DFT results

1. trigonal BaMg₂As₂ (10-11) on a trigonal SrMg₂As₂ (10-11) substrate: r2SCAN+rVV10 with HSE06 band edges band offset VBM(BaMg₂As₂) − VBM(SrMg₂As₂) 0.0332 eV, band offset CBM(BaMg₂As₂) − CBM(SrMg₂As₂) -0.251 eV
2. interface of Si₁₋ₓGeₓ (x = 0.96875) with Si₁₋ₓGeₓ (x = 0.875) on a (001) Si₀.₃₇₅Ge₀.₆₂₅ substrate: HSE06 + spin-orbit coupling band offset CBM(Si₀.₁₂₅Ge₀.₈₇₅) − CBM(Si₀.₀₃₁₂₅Ge₀.₉₆₈₇₅) 0.00858 eV, band offset VBM(Si₀.₀₃₁₂₅Ge₀.₉₆₈₇₅) − VBM(Si₀.₁₂₅Ge₀.₈₇₅) 0.0969 eV, calculated band gap Eg of Si₀.₀₃₁₂₅Ge₀.₉₆₈₇₅ 0.729 eV, calculated band gap Eg of Si₀.₁₂₅Ge₀.₈₇₅ 0.834 eV
3. cubic ZrOS (110) on a cubic InP (110) substrate: r2SCAN+rVV10 with HSE06 band edges band offset VBM(ZrOS) − VBM(InP) -1.65 eV, band offset CBM(ZrOS) − CBM(InP) 0.455 eV
4. cubic Cu₃TaS₄ (100) on a cubic Cu₃NbS₄ (100) substrate: r2SCAN+rVV10 with HSE06 band edges band offset VBM(Cu₃TaS₄) − VBM(Cu₃NbS₄) 0.00556 eV, band offset CBM(Cu₃TaS₄) − CBM(Cu₃NbS₄) 0.274 eV
5. Fm-3m Rb2O(100) on Cmc21 Rb2S3(010): r2SCAN+rVV10 work of separation per unit area 0.557 J m⁻², minimum distance across the interface d_min 2.79 Å, interfacial dipole energy -0.867 eV
6. Pnma CaSnO3(001) on Pnma YFeO3(001): r2SCAN+rVV10 work of separation per unit area 3.12 J m⁻², minimum distance across the interface d_min 2.00 Å, interfacial dipole energy -0.0339 eV
7. cubic RbI (100) on a rhombohedral RbTmO₂ (10-14) substrate, fit 2: r2SCAN+rVV10 with HSE06 band edges (remark: 4f levels left out) band offset VBM(RbI) − VBM(RbTmO₂) -0.659 eV, band offset CBM(RbI) − CBM(RbTmO₂) -1.17 eV
8. film of antifluorite Na₂O (111) on tetragonal Sr₂TiO₄ (001): r2SCAN+rVV10 work of separation per unit area 0.469 J m⁻², minimum distance across the interface d_min 2.25 Å, interfacial dipole energy -0.594 eV
9. Cd2 F2 Te1 in No. 164: r2SCAN+rVV10 ρ_calc 6.81 g/cm^3, energy above the convex hull of competing phases 120 meV per atom, cohesive energy 2.97 eV/atom
10. fluorite CaF₂ (111) on a tetragonal AgAuF₄ (112) substrate: r2SCAN+rVV10 with HSE06 band edges band offset VBM(CaF₂) − VBM(AgAuF₄) -2.32 eV, band offset CBM(CaF₂) − CBM(AgAuF₄) 4.87 eV
11. cubic titanium carbide: r2SCAN B0 264 GPa [lab value: bulk modulus 240 GPa]
12. Cs1 N15 Sc4 Zr8 in No. 12: r2SCAN elastic shear modulus 40 GPa, Young's modulus 104 GPa
13. Fm-3m ZrO2(110) on F-43m CdTe(110): r2SCAN+rVV10 with HSE06 band edges band offset VBM(ZrO₂) − VBM(CdTe) -2.73 eV, band offset CBM(ZrO₂) − CBM(CdTe) 0.976 eV
14. film of fcc Pt (100) on tetragonal Ba₂SnO₄ (001): r2SCAN+rVV10 (remark: this method failed a lab check: work of separation) work of separation per unit area 1.22 J m⁻²
15. cubic CoSi (110)/tetragonal ZrO₂ (100) interface: r2SCAN+rVV10 with HSE06 band edges (remark: this method failed a lab check: a barrier's change between two metals on one substrate) Ec − EF at the interface 1.25 eV, EF − Ev at the interface 4.44 eV
16. Cmcm Al2TiO5(010) on P-4m2 AlInP2(100) [zincblende (110)]: r2SCAN+rVV10 with HSE06 band edges band offset VBM(Al₂TiO₅) − VBM(AlInP₂) -2.67 eV, band offset CBM(Al₂TiO₅) − CBM(AlInP₂) -0.136 eV
17. interface of GaAs₁₋ₓSbₓ (x = 0.9375) with InₓAl₁₋ₓAs (x = 0.25) on a (001) AlAs₀.₃₇₅Sb₀.₆₂₅ substrate: HSE06 + spin-orbit coupling band offset CBM(In₀.₂₅Al₀.₇₅As) − CBM(GaAs₀.₀₆₂₅Sb₀.₉₃₇₅) 0.0343 eV, band offset VBM(GaAs₀.₀₆₂₅Sb₀.₉₃₇₅) − VBM(In₀.₂₅Al₀.₇₅As) 0.943 eV, calculated band gap Eg of GaAs₀.₀₆₂₅Sb₀.₉₃₇₅ 0.638 eV, calculated band gap Eg of In₀.₂₅Al₀.₇₅As 1.61 eV
18. SiH on BiBrTe: HSE06 with r2SCAN's spin-orbit shift calculated band gap Eg of BiBrTe 1.41 eV, calculated band gap Eg of SiH 2.91 eV
19. Fm-3m Li2O(111) on P31c Si3N4(10-10): r2SCAN+rVV10 work of separation per unit area 2.08 J m⁻², minimum distance across the interface d_min 1.61 Å, interfacial dipole energy -1.70 eV
20. P63/mmc BN(0001) on C2/m Ga2O3(100): r2SCAN+rVV10 work of separation per unit area 0.389 J m⁻², minimum distance across the interface d_min 2.99 Å, interfacial dipole energy -0.283 eV
21. film of rock-salt KF (100) on cubic Si (110), fit 2: r2SCAN+rVV10 work of separation per unit area 0.549 J m⁻², minimum distance across the interface d_min 1.70 Å, interfacial dipole energy -3.11 eV
22. film of cubic LiBr (100) on loellingite FeAs₂ (101): r2SCAN+rVV10 work of separation per unit area 0.329 J m⁻², minimum distance across the interface d_min 2.65 Å, interfacial dipole energy -0.687 eV
23. film of hexagonal WC (11-20) on tetragonal Mo₅Si₃ (101): r2SCAN+rVV10 work of separation per unit area 5.40 J m⁻², minimum distance across the interface d_min 1.94 Å, contact potential Vc 0.447 eV
24. Be2 Ni2 Ru1 Zr1 in No. 65, (150)-oriented surface, non-spin-polarized: r2SCAN E_surf 2.49 J m⁻²
25. Ir/In₂AsP (110) Schottky junction: r2SCAN specific interfacial energy 0.811 J m⁻²
26. F-43m AgI(100) on Pa-3 MgSe2(100): r2SCAN+rVV10 work of separation per unit area 0.598 J m⁻², minimum distance across the interface d_min 2.61 Å, interfacial dipole energy 0.156 eV
27. film of hexagonal BN (0001) on tetragonal HfO₂ (001): r2SCAN+rVV10 work of separation per unit area 0.328 J m⁻², minimum distance across the interface d_min 2.77 Å, interfacial dipole energy -0.0758 eV
28. cubic FeRh (110)/hexagonal MoSe₂ (0001) interface: r2SCAN+rVV10 with HSE06 band edges (remark: this method failed a lab check: a barrier's change between two metals on one substrate) Ec − EF at the interface 0.622 eV, EF − Ev at the interface 0.779 eV
29. trigonal PtSe₂ (0001)/trigonal MgO₂H₂ (0001) interface: r2SCAN+rVV10 with HSE06 band edges (remark: this method failed a lab check: a barrier's change between two metals on one substrate) Ec − EF at the interface 5.55 eV, EF − Ev at the interface 0.997 eV
30. Fm-3m BaS(100) on C2/c Y2SiO5(10-1): r2SCAN+rVV10 with HSE06 band edges band offset VBM(BaS) − VBM(Y₂SiO₅) 1.99 eV, band offset CBM(BaS) − CBM(Y₂SiO₅) -1.51 eV
31. Pbam Y4C5(110) on Fm-3m BaO(100): r2SCAN+rVV10 minimum distance across the interface d_min 2.22 Å, interfacial dipole energy 2.85 eV
32. rock-salt LiF (100) on a hexagonal LiO (10-10) substrate: r2SCAN+rVV10 with HSE06 band edges band offset VBM(LiF) − VBM(LiO) -4.41 eV, band offset CBM(LiF) − CBM(LiO) 3.08 eV